As measured, GaS (P63/mmc) has a band gap of 2.5 eV. Within HSE06@PBE, β-gallium(II) sulfide is found to have a computed band gap of 2.25 eV. CoRuSi2 (110) (P4/mmm) (t_film = 8.1 Å) was studied in vdW-DF-cx, where its computed band gap equals 0.00 eV. Within hybrid DFT (HSE06), Sn3HfO8 (C2/m) is found to have a computed band gap of 3.70 eV. Nb2CN (11-20) (R-3m) (t_film = 9.5 Å) was studied in DFT (PBE), where its computed band gap equals 0.00 eV. AlAg2Mg (110) (Fm-3m) (t_film = 6.9 Å) was studied in DFT (PBE), where its computed band gap equals 0.00 eV. In experiments on Al0.2Ga0.8As (alloy, F-43m), the band gap is 1.7 eV (film, host layers of quantum well solar cell). AlGa4As5 (100) (Imm2) (t_film = 8.1 Å) was studied in HSE06@PBE (remark: doubtful: the k-points may have missed a band edge, or a crossing of bands), where its computed band gap equals 1.63 eV. NiRuHf2 (110) (P4/mmm) (t_film = 9.1 Å) was studied in DFT (PBE), where its computed band gap equals 0.00 eV. Mg4AsCl5 (P-62m) was studied in hybrid DFT (HSE06), where its computed band gap equals 3.61 eV. Within DFT-LDA, CdAuSb (110) (F-43m) (t_film = 4.7 Å) is found to have a computed band gap of 0.00 eV. Within B3LYP, TiCs2BrICl4 (100) (I4mm) (t_film = 14.8 Å) is found to have a computed band gap of 2.70 eV. In the lab, bulk NbC (NaCl type, Fm-3m) shows a band gap of 0 eV (a metal, no gap). The (110) surface plane of NbC (niobium carbide) (F-43m) (t_film = 5.1 Å) was studied in DFT (PBEsol), where its computed band gap equals 0.00 eV. Pt3Pd (Pm-3m) was studied in DFT (PBEsol), where its computed band gap equals 0.00 eV. Mo8VTaGe3Si3 (C2) was studied in DFT (r2SCAN), where its computed band gap equals 0.00 eV. Measurements on NbNO (P21/c) find a band gap of 2.1 eV (film). NbNO (110) (I41md) (t_film = 5.6 Å) was studied in LAK, where its computed band gap equals 2.29 eV. The (001) surface of FeNi4 (Immm) (6.1 Å film) was studied in vdW-DF-cx, where its computed band gap equals 0.00 eV. Within DFT (PBEsol), Ga2AlPAs2 (P3m1) is found to have a computed band gap of 0.92 eV. Within optB88-vdW, a two-dimensional crystal of WSTe (P63mc) (2L) (remark: doubtful: the gap is so narrow that the bands may be crossed or inverted) is found to have a computed band gap of 0.06 eV. Ba2TeS (P4/mmm) was studied in optB88-vdW, where its computed band gap equals 2.07 eV. Within DFT (PBE), Zn2CdS2Se (100) (Imm2) (t_film = 6.0 Å) is found to have a computed band gap of 1.86 eV. Measurements on bulk SnO2 (P42/mnm) find a band gap of 3.5 eV (approximate). Within SCAN, rutile tin dioxide (001) (t_film = 6.4 Å) is found to have a computed band gap of 1.29 eV. A (001)-oriented film of PbSe (lead selenide) (≈9 Å thick, Pb → Sn substitution at the outermost Pb sites) was studied in SCAN, where its computed band gap equals 0.37 eV. As measured, bulk SiO2 (quartz, P3121) has a band gap of 9.0 eV (approximate). Within HSE06@PBE, the (0001) surface of α-quartz SiO2 (P3221) (10.9 Å film) is found to have a computed band gap of 5.66 eV. Experiment gives bulk SiC (β, sphalerite, F-43m) a band gap of 2.3 eV (298 K). Within PBEsol+D3, zinc-blende silicon carbide (110) (H-terminated 6.2 Å slab) is found to have a computed band gap of 2.43 eV. Within HSE06@PBE, a two-dimensional crystal of Ge2Sb2Se5 (P-3m1) (2L) is found to have a computed band gap of 0.53 eV.